DFT results

rhombohedral LaRu2BiO6 in R32 by WC (remark: doubtful: it includes the strain energy of another functional's geometry) → E_f -1.6 eV per atom
cubic ZrSe2 in Fm-3m by DFT (PBEsol) → lowest ω_opt(Γ) (< 0 if imaginary) 127.9 cm-1
hexagonal ZrOs2 in P63/mmc, 3 GPa by DFT (PBE) → V/N 17 Å³ per atom; vs experimental value: ZrOs2 (P63/mmc) at ambient pressure: volume 16.57 Å³/atom (diffraction)
ZrTiC2 in R-3m by r2SCAN meta-GGA → V/N 12 Å³ per atom
cubic PbAl2SnO6 in Fm-3m by DFT-LDA → density of states within about 0.2 eV of the Fermi energy 0.542 states/eV per atom
monoclinic TiMnSi2 in P21, ε_[001] = +1%, uniaxial by DFT (PBEsol) → V/N 13 Å³ per atom
orthorhombic ordered Cd0.2Hg0.8Te in Imm2 by DFT (PBEsol) → V/N 35 Å³ per atom
orthorhombic In2B4N3P3 in Amm2 by PBE+D3(BJ) → E_f 0.1 eV per atom
trigonal Ba3SrTa2O9 in P-3m1, under biaxial strain of +1.6% in the (11-20) plane by DFT (PBEsol) (remark: doubtful) → direction-averaged hole mass mh (harmonic mean) 1.790 mₑ
rhombohedral HfZr2WCl12 in R-3m by DFT-LDA → V/N 28 Å³ per atom
trigonal CsW3Cl9 in P-3, under biaxial strain of +0.8% in the (0001) plane by r2SCAN meta-GGA → lattice parameter a 9.730 Å, lattice parameter c 8.538 Å, mass per unit volume 4.761 g/cm3, average nearest-neighbor distance 2.513 Å, minimum first-shell distance around Cs 3.497 Å, largest Cs–ligand distance in the first coordination shell 3.501 Å
monoclinic YScLa2O6 in P21/c by DFT (PBE) → effective mass of electrons 1.53 mₑ
tetragonal ordered In1.5Ga0.5NAs in P-4m2 by PET-OMAD-S (machine-learned potential) → elastic stiffness constant C44 34.89 GPa, Hill-averaged Poisson ratio 0.344, empirically estimated Vickers hardness 4.482 GPa, longitudinal acoustic velocity (polycrystalline average) 4.507 km s⁻¹, shear sound speed (polycrystalline) 2.196 km s⁻¹, Debye temperature from elastic constants 270.8 K
orthorhombic ordered W0.5Mo0.5O3 in Imma, +1% (100) biaxial strain, out-of-plane dimension fixed by DFT (PBEsol) → strain energy 2.829 meV per atom, average in-plane stress (σxx + σyy)/2 (tensile > 0) 3.876 GPa
Mg2Cd2SeTe3 in Amm2, +2% uniaxial strain along [001] by DFT (PBEsol) → calculated bandgap energy 1.0 eV
Ge2BiSb3Te8 in Pm, -0.75% biaxial strain in the (001) plane by HSE06@PBE (remark: doubtful: the k-points may have missed a band edge, or a crossing of bands) → calculated bandgap energy 0.4 eV
orthorhombic InCl in Cmcm, ε_[010] = -1.2%, uniaxial by DFT (PBEsol) (remark: doubtful) → orientationally averaged electronic relative permittivity εr,∞ 7.450, zero-frequency electronic refractive index (directional average) 2.729
orthorhombic Nb2O5 in Pbam by HSEsol → calculated min. direct gap 3.993 eV; vs experimental value: Nb2O5 (orthorhombic, Pbam): band gap 3.5 eV
hexagonal SiC in P-6m2 by PET-MAD-S 1.6 (machine-learned potential) → E_f 1.1 eV per atom; vs experimental value: SiC (3C, F-43m): formation enthalpy -62.7 kJ/mol (298 K)
monoclinic Sc3Fe2O7 in Cm by r2SCAN meta-GGA → maximum local spin moment 4.010 μB
WO3 in P4/nmm by PET-MAD-S 1.6 (machine-learned potential) → V/N 14 Å³ per atom; vs experimental value: volume 13.83 Å³/atom (diffraction)
tetragonal AlGa2As3 in I-4m2, constrained to the AlGa2P3 lattice by r2SCAN meta-GGA (remark: doubtful) → effective mass of electrons 0.32 mₑ
c-HfO2, 3 GPa by DFT (PBE) → calculated bandgap energy 3.9 eV; vs experimental value: HfO2 (phase not stated) at ambient pressure: band gap 5.8 eV (approximate)
rhombohedral ordered Sn0.125Ge0.125Si0.75 in R3m, 2 GPa by PET-MAD-S 1.6 (machine-learned potential) → lowest ω_opt(Γ) (< 0 if imaginary) 97.11 cm-1